HSE06@PBE run on HfO₈Zr₃ (space group P4̄m2) finished: calculated E_gap = 6.16 eV
PET-MAD-S 1.6 (machine-learned potential) run on Ir2PtPdSi4 (space group Pm) finished: heat of formation = -0.71 eV per atom
MACE-MPA-0 (machine-learned potential) run on Fe₂MnNi₉ (space group Cmmm), -0.8% biaxial strain in the (001) plane finished: strain energy = 1.338 meV/atom, average in-plane stress (tensile positive) = -2.434 GPa
GGA-PBE run on tetragonal Si₂W (space group I4/mmm) finished: atomic volume = 13.7 Å3/atom [measured: volume 13.48 Å³/atom (diffraction)]